r²SCAN run on Ga2Mo (P6222, hexagonal), under biaxial strain of +1.5% in the (0001) plane, other dimensions fixed finished: mean nearest-neighbour (NN) spacing = 2.678 angstrom, min. Ga–1NN distance = 2.653 angstrom, longest center-to-vertex distance in the Ga coordination polyhedron = 3.184 angstrom
GGA-PBEsol run on WVO4 (I41md), +3% uniaxial strain along [100], other dimensions held finished: theoretical VBM–CBM gap = 0.00 eV
r²SCAN run on Al4AgCo3 (P3m1, trigonal) finished: electronic density of states near the Fermi level (within about 0.2 eV) = 0.475 states/eV per atom, spin polarization P close to the Fermi level = -36.10 %, highest spin magnetic moment among all atomic sites = 1.837 μ_B
vdW-DF2 run on AlScBa3O6 (Cmcm, orthorhombic) (remark: doubtful: it includes the strain energy of another functional's geometry) finished: formation enthalpy = -3.28 eV per atom
r²SCAN run on Pb2SrTe3 (P-3m1, trigonal), same cell size and shape as SrCa2Te3 finished: threshold energy for strong absorption (10 per micrometer) = 2.178 eV, power reflection coefficient at 589 nm = 43.40 %, refractive index at 589 nm = 4.840, extinction coefficient at 589 nm = 0.313, refractive index at 193 nm = 0.887, extinction coefficient at 193 nm = 1.464
r²SCAN run on melilite-type CdBa2Ge2O7, same cell size and shape as Ba2CuGe2O7 finished: theoretical minimum direct energy gap = 3.723 eV
GGA-PBEsol run on Hg3BeS4 (P-43m, cubic), under an applied pressure of 0.5 GPa finished: directionally averaged hole effective mass (harmonic mean) = 0.869 mₑ, median ħω of optical transitions = 3.983 eV
r²SCAN run on C4H14Br2CoN2O6 (P21/c), on the lattice of C4H14Cl2CoN2O6 finished: highest spin magnetic moment among all atomic sites = 2.622 μ_B
GGA-PBEsol run on Cd3Al3Rh4Ir2 (Pmmm, orthorhombic) (remark: without LO-TO splitting) finished: maximum zone-center phonon frequency (no LO-TO splitting) = 358 1/cm
GGA-PBEsol run on La5Y3Sb8 (R-3m) finished: formation enthalpy = -1.22 eV per atom
PBEsol+U run on cubic TiSrO3 (Pm-3m, cubic) finished: orientationally averaged electronic relative permittivity εr,∞ = 5.803, orientationally averaged refractive index in the long-wavelength limit = 2.409, linear birefringence (e-ray index minus o-ray index) = 0.000 [observed: electronic permittivity = 6.1 (refractive index squared), refractive index = 2.417 (at 580 nm); TiSrO3 (phase not stated): size of the birefringence = 0.0024 (single crystal, fully 18O-substituted, approximate low-temperature maximum, under 1.40 kV/cm along [110], rotating analyzer)]
PBE0 run on Cu2MnSiSSe3 (Cm), on the lattice of Cu2CdSiSSe3 finished: magnetization M = 0.62 Bohr magnetons per atom
r²SCAN run on Co3Ir3W2 (P-6m2, hexagonal) finished: cell volume per atom = 13.3 Å³/atom
GGA-PBEsol run on Ta2NbIr3Ga3 (Amm2) finished: theoretical VBM–CBM gap = 0.00 eV
r²SCAN run on SnZnCl6 (P-3, trigonal) finished: conduction-band effective mass = 0.87 mₑ
r²SCAN run on PbTi5 (Cmmm, orthorhombic) finished: ρ = 6.786 g/cm3, mean nearest-neighbour (NN) spacing = 2.852 angstrom, length of lattice vector a = 4.097 angstrom, b = 13.23 angstrom, lattice constant c = 4.033 angstrom, mean distance between the lead site and the 12 closest atoms = 3.008 angstrom
rVV10 run on C8H4As2 (P21/c, monoclinic), under an applied pressure of 2 GPa finished: cell volume per atom = 12.7 Å³/atom
EAM (force field) run on Cu5Ni2 (R-3m, rhombohedral) finished: cell volume per atom = 11.6 Å³/atom
SevenNet-0 (machine-learned potential) run on Sc2VAsO8 (Amm2) finished: arithmetic mean of the Voigt and Reuss shear moduli = 42.33 GPa, VRH-averaged elastic modulus E = 107.6 GPa, Poisson's ratio (Voigt–Reuss–Hill average) = 0.271, polycrystalline longitudinal sound velocity = 6.168 km s⁻¹, S-wave velocity of the polycrystalline material = 3.458 km s⁻¹, Debye temperature ΘD from the average sound velocity = 482.0 K
r²SCAN run on Ti2Sb (P63/mmc) finished: cell volume per atom = 18.1 Å³/atom
BEEF-vdW run on SiS2 (C2/c, monoclinic) finished: theoretical minimum direct energy gap = 1.945 eV
GGA-PBEsol run on In2Hf2O7 (C2/m) finished: formation enthalpy = -2.51 eV per atom
BLYP run on Fe2Mo3 (P4/mmm, tetragonal) finished: electronic density of states near the Fermi level (within about 0.2 eV) = 1.001 states/eV per atom, spin polarization P close to the Fermi level = 31.98 %, highest spin magnetic moment among all atomic sites = 1.765 μ_B
SevenNet-0 (machine-learned potential) run on Ti2LaNaO6 (P4/mmm, tetragonal) (remark: without LO-TO splitting) finished: maximum zone-center phonon frequency (no LO-TO splitting) = 724 1/cm
PET-MAD-S 1.6+D3(BJ) (machine-learned potential) run on In3PAsSb (Pm) finished: lowest zone-centre optic mode frequency (negative when imaginary) = 33.70 1/cm
mBJ run on CrRbS2O8 (P-3, trigonal) finished: magnetization M = 0.25 Bohr magnetons per atom [observed: saturation moment per atom = 0.25 μB (powder, 1.8 K, magnetisation against field)]
r²SCAN run on TaScPb2O6 (Pmm2, orthorhombic) finished: theoretical minimum direct energy gap = 3.253 eV
BEEF-vdW run on Al3Ni3Co2 (Amm2, orthorhombic), under an applied pressure of 2.5 GPa finished: magnetization M = 0.15 Bohr magnetons per atom
optPBE-vdW run on Pt5CoFe (R3m, rhombohedral) finished: electronic density of states near the Fermi level (within about 0.2 eV) = 1.028 states/eV per atom, spin polarization P close to the Fermi level = -24.53 %, highest spin magnetic moment among all atomic sites = 2.931 μ_B
PET-MAD-S 1.6 (machine-learned potential) run on Hg3Zn3Se4Te2 (P3m1), +3% biaxial strain in the (0001) plane, other dimensions held finished: ΔE vs. the undeformed cell = 15.79 meV atom⁻¹, mean in-plane normal stress in the tension-positive convention = 2.829 GPa
r2SCAN+D3(BJ) run on C8H10 (Pbca, orthorhombic), under biaxial strain of -4.5% in the (100) plane, other dimensions fixed (remark: without LO-TO splitting) finished: maximum zone-center phonon frequency (no LO-TO splitting) = 3426 1/cm
EAM (force field) run on Al2Cu4Ni (R-3m, rhombohedral) (remark: doubtful: it relaxed to a cell whose proportions differ from the given one's by over 8%; without LO-TO splitting) finished: maximum zone-center phonon frequency (no LO-TO splitting) = 280 1/cm